Calculated properties

At the GGA-PBEsol level, Ti₂AuAg (Pmma) shows a volume of 16.4 Å³/atom.
According to r²SCAN, B11 TiAu (P4/nmm) (+3% biaxial strain in the (110) plane) has a volume of 17.5 Å³/atom. As measured, unstrained TiAu (Pm-3m) has a volume of 17.23 Å³/atom (diffraction).
At the GGA-PBEsol level, CdMgSeTe (R3m) shows a volume of 30.2 Å³/atom.
At the HSE level, ZrTi₃B₂ (P-1) shows a volume of 13.8 Å³/atom.
According to r2SCAN+rVV10, CdTeMoO₆ (P-42₁m) (+3% [110] uniaxial strain) has a volume of 14.0 Å³/atom. When unstrained CdTeMoO6 (P-421m) is measured, the volume is 14.07 Å³/atom (293 K, diffraction).
According to PET-OMat-S (machine-learned potential), fergusonite LuTaO₄ (C2/c) (under biaxial strain of -1% in the (001) plane) has a volume of 11.8 Å³/atom. In experiments on unstrained LuTaO4 (P2/c), the volume is 11.92 Å³/atom (diffraction).
According to rev-vdW-DF2, Au₂GeSe₃ (Cmc2₁) (under biaxial strain of +1.5% in the (100) plane) has a volume of 25.8 Å³/atom.
At the r²SCAN level, V₂Cr₂Al₅ (Immm) (under biaxial strain of +2% in the (001) plane) shows a volume of 15.4 Å³/atom.